Calculations on Pd incorporated on the Ni sublattice (site 4 of 4) in PtNi7 (No. 12) (14.3% Pd doping) with DFT (LDA) yield a density of states within about 0.4 eV of the Fermi energy of 1.567 states/eV per atom, a spin polarization near EF of -51.30 %, a total spin magnetic moment of the cell of 4.479 μB and a largest on-site spin moment of 0.731 μB.

With DFT (LDA), we obtain for MoGeSi (I4mm) a density of states within about 0.2 eV of the Fermi energy of 0.117 states/eV per atom, a G_VRH of 172.9 GPa, a VRH Young's modulus of 404.4 GPa, a stiffness matrix element C11 of 395.5 GPa, a stiffness matrix element C12 of 112.5 GPa and a stiffness matrix element C13 of 93.55 GPa.

Calculations on a neutral Ni-on-As antisite in NiAs2O6 (P-31m) (27-atom cell, from the pure elements) with DFT-PBE (remark: doubtful) yield a ΔEf of 2.40 eV.

When GaN (P63mc) is measured, the ionisation energy is 7.5 eV (p-type; sum of electron affinity and band gap). With HSE06@PBE, we obtain for the (10-10) wurtzite gallium nitride surface (No. 186) (d_slab = 11.2 Å) an IP of 6.51 eV.

Calculations on the (100) Sc5AlN6 surface (No. 12) (d_slab = 13.4 Å) with DFT (LDA) (remark: doubtful: it includes the strain energy of another functional's geometry) yield a surface energy γ of 1.44 J/m^2.

With DFT-PBE, we obtain for Cs2PbGeBr6 (No. 225) (remark: doubtful: it includes the strain energy of another functional's geometry) an E_form of -1.32 eV/atom.

Calculations on a neutral vacancy on the Ba sublattice in BaTaO3 (No. 221) (cell size N_atoms = 35) with DFT-PBEsol yield an average nearest-neighbor outward relaxation at the defect site of 0.048 Å and a maximum host-atom displacement Δr_max of 0.051 Å.

With DFT-PBEsol, we obtain for the (100) surface of TiSiGe (C2/m) (13.7 Å film) a surface energy γ of 1.60 J/m^2.

With PET-OMat-S+D3(BJ) (machine-learned potential), we obtain for S incorporated on the N sublattice (site 4 of 8) in Ge3Si3N8 (No. 9) (1 in every 16 substituted) a ΔE_sub of 3.01 eV.

Calculations on the (010) surface of LaYO3 (C2/m) (3.8 Å film) with DFT-PBEsol yield a computed energy band gap of 2.85 eV.

With DFT-PBE, we obtain for Co incorporated on the Pd sublattice in ZrTi2PdSi4 (No. 6) (1 in every 4 substituted) an a-axis length of 5.115 Å, a lattice constant b of 3.739 Å, a c lattice constant of 6.487 Å, a ⟨d⟩ from the doped site to its 7 NNs of 2.468 Å and a per-atom volume change ΔV/V0 of -1.701 %.

With DFT (r2SCAN), we obtain for the (110) Au5Ag surface (No. 12) (d_slab = 5.4 Å) an electron work function of 4.95 eV.

With DFT-PBEsol, we obtain for RhCo4 (No. 71) an a-axis length of 2.536 Å, a lattice constant b of 3.487 Å, a c lattice constant of 12.62 Å, a D_calc of 10.08 g cm⁻³, an average nearest-neighbor distance ⟨dNN⟩ of 2.418 Å and a Co–neighbour distance averaged over the 12 closest atoms of 2.499 Å.

Calculations on the (10-10) hcp yttrium surface (No. 194) (d_slab = 6.2 Å) with DFT-PBEsol yield a surface energy γ of 1.01 J/m^2.

With DFT (LDA), we obtain for the (110) thortveitite-type indium germanate surface (d_slab = 10.6 Å) an IP of 7.50 eV.

Calculations on the neutral Ti self-interstitial in Ba2TiPbO6 (No. 99) (30-atom supercell, referenced to the pure elements) with DFT-PBE yield a ΔEf of -2.63 eV.

Calculations on Ti2TaVO8 (No. 25) with DFT-PBE yield a total magnetic moment per atom of 0.13 Bohr magnetons per atom.

Calculations on a two-dimensional (2D) nanosheet of As2SSe2 (No. 8) (1-layer-thick film) with PBE+D3(BJ) yield an E_form of -0.05 eV/atom.

Calculations on barium sulfite (No. 11) with PBE+D3(BJ) yield a computed energy band gap of 4.39 eV.

With MACE-MPA-0 (machine-learned potential), we obtain for NbW2Mo3 (No. 12) a G_VRH of 118.8 GPa, a VRH Young's modulus of 316.7 GPa, a Poisson's ratio (Voigt–Reuss–Hill average) of 0.333, a longitudinal sound speed in the polycrystalline material of 6.088 km/s, a transverse wave speed cT in a polycrystalline solid of 3.049 km/s and an elastic Debye temperature θD of 402.4 K.

With DFT (r2SCAN), we obtain for S substituting for C (next to 6 Hf) in Hf3NbC4 (R-3m) (1 in 16) a density of states within about 0.4 eV of the Fermi energy of 0.207 states/eV per atom.

With HSE06@PBE, we obtain for a two-dimensional (2D) nanosheet of Sb6SSe2Te6 (No. 8) (2-layer-thick film) a computed smallest direct gap of 0.700 eV.

Calculations on TaMo2SnSe8 (No. 187) with DFT (LDA) yield an average volume per atom of 20.8 Å³/atom.

In experiments on undoped CuBS2 (I-42d), the band gap is 3.61 eV (powder, UV-Vis diffuse reflectance). Calculations on Be incorporated on the B sublattice in chalcopyrite CuBS2 (1 in every 8 substituted) with DFT-PBEsol yield a computed widest DOS gap near the Fermi level EF of 1.692 eV and a computed HOMO-LUMO gap of 0.000 eV.

With DFT-PBEsol, we obtain for Ga substituting for Al in α-NaAlO2 (R-3m) (1 in 16) a ΔE_sub of 2.91 eV.

With MACE-MPA-0 (machine-learned potential), we obtain for a neutral vacancy on the Zn sublattice in Zn2SSe (No. 115) (32-atom supercell, referenced to the pure elements) a ΔEf of 2.68 eV.

With RPBE+D3, we obtain for a neutral vacancy on the In sublattice (4-fold site) in In2GaS4 (No. 156) (28-atom supercell, referenced to the pure elements) (remark: doubtful: it includes the strain energy of another functional's geometry) a ΔEf of -1.11 eV.

Calculations on a two-dimensional (2D) nanosheet of InGaS2 (No. 160) (1-layer-thick film) with PBE+D3(BJ) yield a cleaving energy of 0.30 J/m^2.

With MACE-MPA-0 (machine-learned potential), we obtain for As incorporated on the Te sublattice (3-fold site) in SnGe2SeTe2 (No. 156) (1 in every 8 substituted) a ΔE_sub of 0.56 eV.

Calculations on La substituting for Ba in BaPd2P2 (P4/mmm) (25% La) with WC yield a density of states within about 0.4 eV of the Fermi energy of 0.343 states/eV per atom.

With PW91, we obtain for the (100) HfTiSi2 surface (No. 31) (d_slab = 7.4 Å) (remark: doubtful: it includes the strain energy of another functional's geometry) a surface energy γ of 1.85 J/m^2.

With revTPSS, we obtain for Al2In2PAs2Sb (Pmm2) a computed energy band gap of 0.71 eV.